Computed values

Li7O2Cl3 in I4/mmm, No. 139 by PET-OMat-S (machine-learned potential) → incompressibility 44 GPa
BeMn3Se4 in R3m by SOGGA (remark: not the ground state) → density of electronic states g(E) within roughly 0.2 eV on either side of the Fermi level 0.277 states/eV per atom, spin polarisation in the vicinity of the Fermi level -73.23 %, largest local magnetic moment (spin contribution) 4.349 μ_B
LaYP2 in P4/mmm, No. 123 by DFT-PBEsol → incompressibility 83 GPa
ordered KLi2P0.5Sb0.5 in Pmm2, No. 25 by PBEsol+D3(BJ) → orientationally averaged effective hole mass (harmonic average) 0.380 m_e
Zn6InSn in P-6m2, No. 187 by AM05 → volume per atom 17.4 A^3/atom
silver selenogallate in P42/m, No. 84 by WC → computed band gap E_g 1.95 eV [measured: AgGaSe2 (chalcopyrite, I-42d): band gap = 1.8 eV (298 K)]
GaAl2N3 in Immm, -1.6% uniaxial strain along [010] by AM05 → computed band gap E_g 2.79 eV [measured: GaAl2N3 (alloy, P63mc): band gap = 4.87 eV (film, optical transmittance and reflectance)]
ordered BaMgSe0.5S1.5 in Pmm2, No. 25, +2% [001] uniaxial strain, lateral dimensions fixed by PET-OMat-S+D3(BJ) (machine-learned potential) → strain energy E_s 3.002 meV per atom, uniaxial tensile stress (negative in compression) 1.816 GPa
Ba2CrNbSO5 in I4mm, No. 107 by DFT-HSE06 (remark: not the ground state) → computed band gap E_g 2.41 eV
MnHgCl2 in C2/m by PBEsol+SOC → largest local magnetic moment (spin contribution) 4.356 μ_B, maximum absolute site-resolved orbital moment m_orb 0.004 μ_B
InGa2P2Sb in Imm2, No. 44 by DFT-HSE06 (remark: without LO-TO splitting) → top zone-centre optical mode 340 cm-1
BaPb2S3 in Immm by BLYP → volume per atom 31.1 A^3/atom